Task: estimate the GFN1-xTB (tight binding) result for Zr2S3 (space group C2/m) ([100] axis strained uniaxially by -2.25%).
Answer: mean atomic volume 22 Å3/atom

Task: estimate the r2SCAN result for KPrS2 (space group R-3m).
Answer: mean atomic volume 28 Å3/atom
In the lab, it shows a volume of 27.77 Å³/atom (302 K, diffraction).

Q: What does HSE06 give for Zr2FeIr2CoGa2 (space group P-4m2)?
A: The mean atomic volume is 15 Å3/atom.

Q: What does PBEsol give for CoNi3Ag4 (space group R3m)?
A: The mean atomic volume is 14 Å3/atom.

Task: estimate the r2SCAN result for Ta4V6GeSi (space group P-3m1) (biaxially strained by +2% in the (0001) plane).
Answer: mean atomic volume 15 Å3/atom

Q: What does HSE06 give for SrMnIn3 (space group Pm-3m)?
A: The mean atomic volume is 29 Å3/atom.

Q: What does EAM (force field) give for Ti5Ta (space group P-62m) ([0001] axis strained uniaxially by +2.4%)?
A: The mean atomic volume is 18 Å3/atom.

Q: What does r2SCAN give for PtCu2Al3 (space group P-3m1)?
A: The mean atomic volume is 13 Å3/atom.